Simulation summary

rock salt rubidium fluoride by optB86b-vdW -> enthalpy of formation -2.82 eV per atom; vs experiment: formation enthalpy -131.9 kcal/mol (298 K)
rhombohedral perovskite cesium triiodogermanate, structure relaxed with r2SCAN+rVV10 by PBEsol-1/2 -> computed smallest direct gap 1.75 eV; vs experiment: band gap 1.63 eV
TaCl4 [C2/m] by DFT-PBEsol -> computed band gap 1.12 eV
zinc blende cadmium(II) telluride by r²SCAN+rVV10, corrected for spin-orbit coupling -> enthalpy of formation -0.51 eV per atom; vs experiment: formation enthalpy -92 kJ/mol (298 K)
siderite (iron(II) carbonate) [R-3c] by MS2 -> spin moment per Fe atom 0.00 Bohr magnetons; vs experiment: ordered moment 5 μB (calcite type, for Fe, neutron diffraction)
caesium silver indium chloride double perovskite [Fm-3m] by r²SCANh -> volume 29.0 Å³/atom; vs experiment: volume 28.68 Å³/atom (213 K, diffraction)
bertrandite Be4Si2O9H2 by DFT-r2SCAN -> unit cell dimension a 8.711 Å, unit cell dimension b 15.245 Å, length of lattice vector c 4.571 Å; vs experiment: a = 8.713, b = 15.268, c = 4.568 Å (diffraction, on the paper's own axes)
titanium(II) bromide [P-3m1] by r²SCAN+rVV10 -> cohesive energy 3.99 eV per atom
C15 Fe2Y [Fd-3m] by PBE+D3 -> spin moment per Y atom 0.29 Bohr magnetons, spin moment per Fe atom 1.80 Bohr magnetons; vs experiment: ordered moment 1.77 μB (MgCu2 type, for Fe)
cadmium monoantimonide [Pbca] by vdW-DF2, Reuss's bound, as under hydrostatic pressure -> bulk modulus B 24 GPa
Gd-In compound GdIn3 [Pm-3m] by rVV10 -> enthalpy of formation -0.41 eV per atom
CsCl-type RhSc by r²SCANh -> unit cell dimension a 3.204 Å; vs experiment: a = 3.206 Å (experimental lattice constant quoted from earlier work)
Na [Im-3m] by LAK -> unit cell dimension a 4.199 Å; vs experiment: a = 4.291 Å (bcc)
alpha-trizinc diphosphide by rev-vdW-DF2 -> volume 18.6 Å³/atom; vs experiment: volume 18.59 Å³/atom (diffraction)
BiCu3O2(SeO3)2Cl [Pmmn] by r²SCAN+U+rVV10 -> unit cell dimension a 6.304 Å, unit cell dimension b 9.631 Å, length of lattice vector c 7.202 Å; vs experiment: a = 6.354, b = 9.63, c = 7.22 Å (diffraction, on the paper's own axes)
CeN [Fm-3m] by AM05 -> spin moment per Ce atom 0.00 Bohr magnetons